formula & symmetry & system & functional & remark & result & experiment \\
\hline
Bi$_2$I$_2$MnP$_2$ & R$\bar{3}$m & -1% biaxial strain parallel to (0001) & DFT-LDA & - & volume 25.3 Å³/atom & - \\
AlGaNP & Pmc2$_1$ & - & GW (G0W0 from PBEsol) & - & calculated band gap 1.10 eV & - \\
A15 Mo3Pt & Pm-3n & -2.4% uniaxial strain along [111], other dimensions held & DFT (PBEsol) & - & density of states within about 0.2 eV of the Fermi level 0.960 states/eV per atom; energy relative to the unstrained cell 10.52 meV/atom; uniaxial stress, positive in tension -9.358 GPa & - \\
Mg2Cd2HgSe5 & R3m & - & DFT (PBEsol) & - & formation energy -0.74 eV/atom & - \\
BCl$_2$KO$_3$Zn$_2$ & R32 & +1.6% biaxial strain parallel to (0001), zero out-of-plane strain & DFT (PBEsol) & - & mean distance to the nearest neighbour 1.909 Å; shortest distance from O to its first shell of neighbours 1.384 Å; longest distance from O to its first shell of neighbours 1.384 Å & - \\
BFeNiP & Pm & 4 GPa & DFT (PBEsol) & - & density of states within about 0.2 eV of the Fermi level 0.568 states/eV per atom & - \\
BiO$_6$Sr$_2$Ta & I4/m & - & SevenNet-0 (machine-learned potential) & - & formation energy -2.56 eV/atom & - \\
rock-salt LaS & - & - & DFT (PBE) & - & elastic constant C44 23.97 GPa; Poisson's ratio (Hill average) 0.285; longitudinal speed of sound in a polycrystal 4.923 km/s; transverse speed of sound in a polycrystal 2.701 km/s; elastic Debye temperature 305.1 K & Debye temperature = 276 K (NaCl type, calorimetric, from specific heat at helium temperatures) \\
In$_3$Sn & Cmmm & -1.5% biaxial strain parallel to (010) & PET-OMAD-S (machine-learned potential) & doubtful: it relaxed to a cell whose proportions differ from the given one's by over 8% & lowest optical phonon at the zone centre (negative if imaginary) -30.51 cm⁻¹ & - \\
O$_3$Sc$_2$ & Pna2$_1$ & - & MACE-MPA-0 (machine-learned potential) & - & formation energy -3.63 eV/atom & O3Sc2 (C-type (bcc), Ia-3): formation enthalpy = -1909 kJ/mol (298.15 K) \\
C$_2$HfSi & P6$_3$mc & - & PET-OMat-S+D3(BJ) (machine-learned potential) & - & volume 13.1 Å³/atom & - \\
AsBa$_2$BiZn & Ima2 & - & MACE-MPA-0 (machine-learned potential) & - & volume 35.0 Å³/atom & - \\
Al3GaS6 & R3 & +1.5% uniaxial strain along [0001] & GW (G0W0 from PBE) & - & calculated band gap 2.70 eV & - \\
Cd$_4$SSe$_2$Te & Pm & - & DFT (r2SCAN) & - & volume 29.5 Å³/atom & - \\
Sn3SSe5 & P3m1 & - & optB88-vdW & - & calculated smallest direct gap 0.491 eV & Sn3SSe5 (alloy, P-3m1): optical gap = 1.41 eV (300 K, piezoreflectance) \\
TlTe & I4/mcm & -2% biaxial strain in the (100) plane & DFT (PBE) & - & volume 33.6 Å³/atom & unstrained TlTe (I4/mcm): volume = 32.37 Å³/atom (diffraction) \\
CoSi$_4$V & R$\bar{3}$m & - & RPBE & doubtful: it includes the strain energy of another functional's geometry & formation energy -0.20 eV/atom & - \\
Cd4S3Se & Cm & at 2 GPa & DFT (PBE) & - & lattice constant a 15.48 Å; lattice constant b 4.196 Å; lattice constant c 7.264 Å; density 4.978 g/cm³; mean distance to the nearest neighbour 2.553 Å; shortest distance from Se to its first shell of neighbours 2.622 Å & - \\
LiZn$_7$ & P$\bar{6}$m2 & - & DFT (PBEsol) & - & calculated band gap 0.00 eV & - \\
Al$_2$LaO$_6$Sc & I$\bar{4}$2m & - & SevenNet-l3i5 (machine-learned potential) & - & lowest optical phonon at the zone centre (negative if imaginary) -196.2 cm⁻¹ & - \\
Ga$_3$In$_2$N$_5$ & C2 & - & DFT (PBEsol) & - & calculated smallest direct gap 0.641 eV & Ga3In2N5 (alloy, P63mc): band gap = 2.05 eV (film, optical transmission) \\
NiSb & Cmcm & - & LAK & - & density of states within about 0.4 eV of the Fermi level 0.442 states/eV per atom & - \\
InAlSn2O6 & R3 & - & MACE-MPA-0 (machine-learned potential) & - & shear modulus (Hill average) 47.13 GPa; Young's modulus (Hill average) 127.0 GPa; elastic constant C11 221.7 GPa; elastic constant C12 127.0 GPa; elastic constant C13 96.92 GPa; elastic constant C33 181.9 GPa & - \\
CSnZr$_2$ MAX phase & - & - & DFT-LDA & - & volume 17.2 Å³/atom & - \\